the study of a defect (r²SCAN, against HSE06's band edges, with one trapped carrier's self-interaction removed) run on beta-Ga2Se3 in Cc, #9, copper substitutional on gallium (Cu_Ga) finished: defect formation energy (DFE) with EF at the center of the band gap, under defect-favoring growth conditions = 0.28 eV, ΔHf of the defect at EF = E_VBM + Eg/2 on its energetically preferred site, in its most favorable growth limit = 0.28 eV
r2SCAN run on Au5 Mn2 Pd5 in C2/m, #12 finished: atomic volume = 16 A^3/atom
r2SCAN run on Bi3 O7 Ta1 in C222_1, #20 finished: enthalpy of formation = -1.9 eV per atom
HSE06 run on Ba1 I7 Na5 in Cmcm, #63 finished: calculated minimum direct band gap = 4.53 eV, calculated band gap including spin-orbit coupling = 4.04 eV
r²SCAN+U run on Sr16Mn7Mo8AsO48 in P1 finished: maximum local magnetic moment = 4.17 μ_B, μ_0M_s = 0.00 T, min(E_non-FM) − EFM = -11 meV per magnetic atom
r²SCAN+rVV10 run on Mo1 Ta1 Ti1 in C2/m, #12, (2 0 -1) slab finished: surface energy σ = 2.7 J/m²
r2SCAN run on gadolinium aluminum garnet (Gd3Al5O12), carbon interstitial defect (C_i) finished: C binding energy (one added atom) = -7.00 eV, volume occupied by a single inserted C atom = 14.0 Å3, net cell magnetic moment change ΔM for one added C atom = 0.00 μ_B
r2SCAN run on Y5SnSe5 in C2/m finished: ρ_calc = 5.28 g/cm^3, signed distance to the hull of all other phases (positive above) = 2 meV per atom, energy of cohesion = 5.24 eV per atom, D(EF) = 0.20 per eV per atom
r2SCAN run on NbCuGe in P4/nmm finished: enthalpy of formation = -0.4 eV per atom
r2SCAN run on H1 La1 O3 Si1 in P-62c, #190 finished: magnetization M = 0.0 Bohr magnetons per atom
r²SCAN0 run on Ba16 Mo1 O32 Zr7 in P4/mmm, #123 finished: calculated VBM–CBM gap = 3.0 eV
r²SCAN+rVV10 run on Cl6 Rb1 U1 in R-3, #148 finished: atomic volume = 29 A^3/atom
r²SCANh run on Ca2 O6 Ti1 W1 in P2_1/c, #14 finished: calculated minimum direct band gap = 0.79 eV, ρ_calc = 5.90 g/cm^3, signed distance to the hull of all other phases (positive above) = 94 meV per atom
r2SCAN run on MnNi2 in Immm finished: rigidity modulus = 82 GPa, modulus of elasticity in tension = 211 GPa
r2SCAN run on calcite-type FeBO3 finished: atomic volume = 9 A^3/atom; vs experiment: volume 8.95 Å³/atom (diffraction)
r2SCAN run on Co12 P7 Zr2 in P-6, #174 finished: ρ_calc = 7.67 g/cm^3, signed distance to the hull of all other phases (positive above) = -7 meV per atom, energy of cohesion = 5.08 eV per atom, D(EF) = 0.33 per eV per atom